Computed values

At the r²SCAN+rVV10 level, U$_2$SbN$_2$ (space group I4/mmm, #139) shows a volume of 19 Å³ per atom. In the lab, it shows a volume of 18.70 Å³/atom (diffraction).
According to r²SCAN, MnVSi$_4$ (space group Cmmm, #65) has a volume of 12 Å³ per atom.